DFT (r2SCAN) predicts that Ti4CoAu8Al3 intermetallic (P4/mmm) (8 GPa) has a lattice constant a of 3.028 Å, a lattice constant c of 27.14 Å, a density of 12.73 g/cm³, a mean distance to the nearest neighbour of 2.693 Å and a mean distance from the Au site to its 13 nearest neighbours of 2.857 Å.
DFT (PBEsol) predicts that Na3NO3Se (R3c) has a shear modulus (Hill average) of 14.51 GPa, a Young's modulus (Hill average) of 38.27 GPa, an elastic constant C11 of 42.47 GPa, an elastic constant C12 of 25.97 GPa and an elastic constant C13 of 28.55 GPa.
SCAN predicts that K2CdCl2Br2 (I4/mmm) (remark: doubtful) has a hole mass (harmonic mean over directions) of 1.673 m_e.
In the lab, Ca2SnO4 (Pbam) shows a = 5.75, b = 9.699, c = 3.266 Å (orthorhombic Pb2PtO4-type, powder XRD, on the paper's own axes). hybrid DFT (HSE06) predicts that calcium orthostannate (Ca2SnO4) (Pbam) has a lattice constant a of 5.746 Å, a lattice constant b of 9.757 Å, a lattice constant c of 3.266 Å, a density of 4.767 g/cm³, a mean distance to the nearest neighbour of 2.153 Å and a shortest distance from O to its first shell of neighbours of 2.025 Å.
DFT (r2SCAN) predicts that Hf3CoNi2Si3 (P3m1) (+3% uniaxial strain along [0001]) has a volume of 16 Å³/atom.
PBEsol+DMFT predicts that Pd3In intermetallic (Fm-3m) has a largest lasting moment of a d shell in the paramagnet of 0.019 μB, a largest instantaneous moment of a d shell of 0.674 μB and a mass enhancement of the quasiparticles of 1.036.
hybrid DFT (HSE06) gives Gd6TaO12 (R-3) a net magnetic moment of 2.2 μB/atom.
DFT (PBEsol) gives Pd5Cu4 intermetallic (I4/mmm) a formation energy of -0.1 eV/atom.
DFT-LDA gives ordered SnS0.5Te0.5 (P4/mmm) an energy relative to the Amm2 structure of 21.81 meV/atom.
BEEF-vdW gives V2MoTe6 (vanadium molybdenum telluride) (P-1) a calculated band gap of 0.0 eV.
As measured, unstrained CsMnBr3 (CsNiCl3 type, P63/mmc) has an ordered moment of 3.5 μB (for Mn, 4.5 K). PBEsol+U predicts that cesium manganese bromide (CsMnBr3) (P6_3/mmc) ((0001)-plane biaxial strain: +2%, cell clamped out of plane) (remark: not the ground state) has a largest spin moment on one atom of 4.645 μB, an energy relative to the unstrained cell of 2.575 meV/atom and a mean in-plane stress, positive in tension of 0.594 GPa.
DFT (r2SCAN) gives Mg6SnO8 (magnesium tin oxide) (Fm-3m) a volume of 10 Å³/atom.
DFT (PBEsol) predicts that ordered AlAs0.8Sb0.2 (Imm2) ((001)-plane biaxial strain: +3.6%, cell clamped out of plane) has a calculated band gap of 0.9 eV.
rev-vdW-DF2 gives ordered SnS1.5Se0.5 (P3m1) (+1% isotropic strain within the (0001) plane) a mean electron effective mass of 0.34 m_e.
mBEEF gives PuAl3 intermetallic (Pm-3m) (+1.5% isotropic strain within the (001) plane) a volume of 19 Å³/atom.
SCAN predicts that KAlSe2 (potassium aluminum selenide) (C2/c) has a calculated smallest direct gap of 3.352 eV.
DFT (PBEsol) gives InSH (P-6m2) a volume of 14 Å³/atom.
v2-sregTM gives CoPt2Cu2 intermetallic (P-3m1) a density of states within about 0.2 eV of the Fermi level of 0.686 states/eV per atom, a spin polarisation near the Fermi level of -46.45 % and a largest spin moment on one atom of 1.906 μB.
Measurements on VPd3 (I4/mmm) find a volume of 14.34 Å³/atom (diffraction). hybrid DFT (HSE06) predicts that VPd3 intermetallic (P6_3/mmc) has a volume of 15 Å³/atom.
DFT (PBEsol) predicts that Ag2SnSbS4 (P2/m) has a density of states within about 0.2 eV of the Fermi level of 0.207 states/eV per atom.
r2SCAN+SOC gives Y2RePt3Si4 (P-4m2) (+1.5% biaxial strain in the (001) plane) a density of states within about 0.2 eV of the Fermi level of 0.347 states/eV per atom, an energy relative to the unstrained cell of 6.024 meV/atom and a mean in-plane stress, positive in tension of 3.782 GPa.
optPBE-vdW gives CoIn3 (P42/mnm) (+2.25% uniaxial strain along [110]) a calculated band gap of 0.0 eV.
PET-MAD-S 1.6 (machine-learned potential) predicts that ordered Ge0.5Sn0.5NbC (I-4m2) (remark: doubtful: it relaxed to a cell whose proportions differ from the given one's by over 8%) has a volume of 18 Å³/atom.
MS2 gives AgCu2PSe4 (I-42m) (remark: doubtful: it includes the strain energy of another functional's geometry) a formation energy of -0.1 eV/atom.
Experimentally, Bi3Se4 (R-3m) at ambient pressure has a volume of 29.67 Å³/atom (diffraction). GFN1-xTB (tight binding) gives Bi3Se4 (R-3m) (at 0.5 GPa) (remark: doubtful: it relaxed to a cell whose proportions differ from the given one's by over 8%) a volume of 26 Å³/atom.
PET-OMat-S (machine-learned potential) gives NaSnH (sodium tin hydride) (P2_1/m) (remark: without LO-TO splitting) a highest zone-center phonon frequency of 1341 cm-1.
DFT (r2SCAN) gives InGa6N7 (indium gallium nitride) (R3m) a mean electron effective mass of 0.15 m_e.
DFT (r2SCAN) gives TaNi4Al3 intermetallic (P4/mmm) a formation energy of -0.6 eV/atom.
DFT (PBEsol) predicts that Ni3PdPt4Sn4 intermetallic (Cm) has a density of states within about 0.4 eV of the Fermi level of 0.469 states/eV per atom.
hybrid DFT (HSE06) predicts that RbLi2BrCl2 (Immm) (+0.8% uniaxial strain along [010]) has a calculated band gap of 6.1 eV.
r2SCAN+D3(BJ) predicts that SnH3BrClF (Pnma) has a hole mass (harmonic mean over directions) of 3.076 m_e.
r2SCAN+rVV10 gives CdMnSn (P4/nmm) (remark: not the ground state) a volume of 21 Å³/atom.